PBE run on MnAu3 (I4/mmm) finished: mean atomic volume = 17 Å³/atom
r²SCAN run on K2ZnF4 (Fd-3m) finished: mean atomic volume = 17 Å³/atom; vs measured: K2ZnF4 (I4/mmm): volume 15.42 Å³/atom (diffraction)
r²SCAN run on KLaTc2O6 (Cmcm) finished: calculated smallest direct band-gap energy E_g,dir = 1.31 eV
r²SCAN run on Sr2MnTcO6 (Fm-3m) finished: E_f = -2.5 eV/atom
HSE06 run on Be2FeN2 (P-3m1) finished: calculated band gap = 1.7 eV
PBE run on MgCu2-type ScNi2 finished: mass density = 6.52 g cm⁻³, energy above the convex hull of competing phases = -65 meV per atom, cohesive energy of the solid = 5.07 eV/atom, total DOS at the Fermi energy = 0.70 per eV per atom
r²SCAN run on Ta4VAs4P (P6_3/mmc) finished: mean atomic volume = 17 Å³/atom
r²SCAN run on La2Co2O5 (Pmc2_1) finished: E_f = -2.5 eV/atom
scattering in proportion to the density of states in r2SCAN run on CsInBiSb (Pc), temperature: 300, doping: 20 finished: n-type Seebeck coefficient S (n = 10²⁰ cm⁻³, T = 300 K, scattering rate ∝ DOS) = -80 uV/K, Seebeck coefficient α at 300 K for 10²⁰ cm⁻³ hole doping with relaxation time τ ∝ 1/DOS = 63 uV/K
r²SCAN run on ErWSi3 (P63/mmc) finished: mass density = 8.40 g cm⁻³, total DOS at the Fermi energy = 0.205 per eV per atom
HSE06 run on CsNaZrF6 (F-43m) finished: calculated band gap = 9.2 eV
r²SCAN run on GdMg4CuAg4 (P4/m) finished: net spin moment = 0.8 μB/atom
PBEsol+U+V (U and V by linear response) run on Mg3NiO4 (Pm-3m), element: Ni finished: largest magnetic moment on any atom calculated with PBEsol+U+V = 1.65 μB
r²SCAN run on Sm2Bi (Pnma) (remark: 4f moments left out) finished: net spin moment = 0.4 μB/atom
r²SCAN run on HfHg (P4/nmm) finished: net spin moment = 0.0 μB/atom
r2SCAN+rVV10 run on BaThPb2 (Fm-3m) finished: calculated band gap = 0.0 eV
PBE run on Hf4Ta2V7Mo5 (C2/m) finished: mean atomic volume = 17 Å³/atom
r²SCAN run on K3NaO2 (P-4m2) finished: calculated band gap = 2.1 eV
PBE run on LuAuSn (F-43m) finished: E_f = -0.8 eV/atom
r²SCAN run on MoNiPt (Imm2) finished: B_0 = 277 GPa
PBE run on LaMgIO6 (P-31c) finished: E_f = -1.8 eV/atom
r²SCAN run on NiHg2 (P4/mmm) finished: net spin moment = 0.0 μB/atom
r2SCAN+U run on MnSiF6 (P312) finished: mass density = 3.62 g cm⁻³
r²SCAN run on GdAu (Immm) finished: mass density = 12.06 g cm⁻³, total DOS at the Fermi energy = 0.618 per eV per atom